{"compound": "Ho-Ni-Ga compound Ho6Ni13Ga3", "space_group": "R-3m, no. 166", "method": "r2SCAN", "remark": "4f moments left out; the magnetic order is undecided", "largest atomic moment [μB]": 0.35, "magnetisation [T]": 0.00, "size of the spin polarisation at Fermi level [%]": 0.00, "lead of parallel spins over the best other order [meV per magnetic atom]": -3}
{"compound": "calcium iron chromium oxide Ca6FeCr5O24", "space_group": "I-4m2, no. 119", "method": "r²SCAN+U", "remark": "the magnetic order is undecided", "largest atomic moment [μB]": 1.39, "magnetisation [T]": 0.05, "lead of parallel spins over the best other order [meV per magnetic atom]": 0.0}
{"compound": "Ti-Ta-Ir compound TiTaIr2", "space_group": "P4/mmm, no. 123", "method": "r2SCAN", "remark": "the magnetic order is undecided", "largest atomic moment [μB]": 0.26, "magnetisation [T]": 0.00, "size of the spin polarisation at Fermi level [%]": 0.00, "lead of parallel spins over the best other order [meV per magnetic atom]": -3}
{"compound": "Na2CaMn2GeV2O12", "space_group": "I4_1/acd, no. 142", "method": "r2SCAN", "largest atomic moment [μB]": 3.26, "magnetisation [T]": 0.00, "lead of parallel spins over the best other order [meV per magnetic atom]": -4}
{"compound": "scandium cobalt boride Sc2Co6B", "space_group": "I4/mmm, no. 139", "method": "r2SCAN", "largest atomic moment [μB]": 1.18, "magnetisation [T]": 0.00, "size of the spin polarisation at Fermi level [%]": 0.00, "lead of parallel spins over the best other order [meV per magnetic atom]": -5}
{"compound": "calcium rhenium oxide Ca2Re2O7", "space_group": "Cmc2_1, no. 36", "method": "r2SCAN", "largest atomic moment [μB]": 0.84, "magnetisation [T]": 0.00, "lead of parallel spins over the best other order [meV per magnetic atom]": -98}
{"compound": "W-Co-Ru compound WCoRu2", "space_group": "Cmcm, no. 63", "method": "r2SCAN", "largest atomic moment [μB]": 0.84, "magnetisation [T]": 0.00, "size of the spin polarisation at Fermi level [%]": 0.00, "lead of parallel spins over the best other order [meV per magnetic atom]": -7}
{"compound": "GaTi15O32", "space_group": "C2", "method": "r2SCAN", "remark": "the magnetic order is undecided", "largest atomic moment [μB]": 0.15, "magnetisation [T]": 0.02, "size of the spin polarisation at Fermi level [%]": 73}
{"compound": "strontium lanthanum vanadium oxide Sr2LaV2O7", "space_group": "I4/mmm, no. 139", "method": "r2SCAN", "largest atomic moment [μB]": 1.10, "magnetisation [T]": 0.00, "size of the spin polarisation at Fermi level [%]": 0.00, "lead of parallel spins over the best other order [meV per magnetic atom]": -19}
{"compound": "CsCu3Sc12Ge3Te12", "space_group": "P-62m, no. 189", "method": "r2SCAN", "remark": "the magnetic order is undecided", "largest atomic moment [μB]": 0.19, "magnetisation [T]": 0.03, "size of the spin polarisation at Fermi level [%]": 7, "lead of parallel spins over the best other order [meV per magnetic atom]": 0.0}
{"compound": "Mn5GeSi2", "space_group": "Cmcm", "method": "r2SCAN", "largest atomic moment [μB]": 3.36, "magnetisation [T]": 1.60, "size of the spin polarisation at Fermi level [%]": 6, "lead of parallel spins over the best other order [meV per magnetic atom]": 25}
{"compound": "Na3Dy4Cu24PtO32", "space_group": "Cm, no. 8", "method": "r²SCAN+U", "remark": "4f moments left out", "largest atomic moment [μB]": 0.61, "magnetisation [T]": 0.02}
{"compound": "fcc nickel", "method": "r2SCAN", "largest atomic moment [μB]": 0.81, "magnetisation [T]": 0.82, "size of the spin polarisation at Fermi level [%]": 76, "observed": "ordered moment 0.62 μB (for Ni, neutron scattering), saturation magnetisation 0.61 T (fcc, 290 K)"}
{"compound": "Ag3CuIn2(SO4)6", "space_group": "P-1, no. 2", "method": "r²SCANh", "remark": "the magnetic order is undecided", "largest atomic moment [μB]": 0.80, "magnetisation [T]": 0.05, "lead of parallel spins over the best other order [meV per magnetic atom]": -1}
{"compound": "LiCo2Ni2", "space_group": "I4/mmm", "method": "r2SCAN", "remark": "the magnetic order is undecided", "largest atomic moment [μB]": 1.97, "magnetisation [T]": 1.00, "size of the spin polarisation at Fermi level [%]": 68, "lead of parallel spins over the best other order [meV per magnetic atom]": 1}
{"compound": "RbLi2Mn2SiAs", "space_group": "P4/nmm, no. 129", "method": "r2SCAN", "largest atomic moment [μB]": 3.93, "magnetisation [T]": 0.00, "lead of parallel spins over the best other order [meV per magnetic atom]": -330}
{"compound": "Ni-Pt compound Ni5Pt3", "space_group": "Immm, no. 71", "method": "r2SCAN", "largest atomic moment [μB]": 0.92, "magnetisation [T]": 0.62, "size of the spin polarisation at Fermi level [%]": 79, "lead of parallel spins over the best other order [meV per magnetic atom]": 44}
{"compound": "Ba24CuSb7(BO3)8", "space_group": "P-3m1, no. 164", "method": "HSEsol", "largest atomic moment [μB]": 0.07, "magnetisation [T]": 0.00}
{"compound": "Mn4Se3Br2", "space_group": "P-3m1", "method": "r²SCAN+rVV10", "largest atomic moment [μB]": 4.42, "magnetisation [T]": 0.00, "lead of parallel spins over the best other order [meV per magnetic atom]": -74.7}
{"compound": "CsK4Zr8W52Bi8", "space_group": "P4/mmm, no. 123", "method": "r²SCAN+rVV10", "remark": "the magnetic order is undecided", "largest atomic moment [μB]": 0.09, "magnetisation [T]": 0.00, "size of the spin polarisation at Fermi level [%]": 1}
{"compound": "Zr4O", "space_group": "R-3m", "method": "r2SCAN", "remark": "the magnetic order is undecided", "largest atomic moment [μB]": 0.10, "magnetisation [T]": 0.05, "size of the spin polarisation at Fermi level [%]": 11}
{"compound": "Ti2O3", "space_group": "C2/c", "method": "r²SCAN+U+rVV10", "remark": "the magnetic order is undecided", "largest atomic moment [μB]": 0.61, "magnetisation [T]": 0.00, "lead of parallel spins over the best other order [meV per magnetic atom]": -1}
{"compound": "Li-Co-Al compound LiCo2Al", "space_group": "I4/mmm, no. 139", "method": "r2SCAN", "largest atomic moment [μB]": 1.39, "magnetisation [T]": 0.63, "size of the spin polarisation at Fermi level [%]": 0.00}
{"compound": "scandium molybdenum technetium oxide Sc17Mo3TcO36", "space_group": "P1, no. 1", "method": "r2SCAN", "remark": "the magnetic order is undecided", "largest atomic moment [μB]": 1.71, "magnetisation [T]": 0.00, "lead of parallel spins over the best other order [meV per magnetic atom]": -1}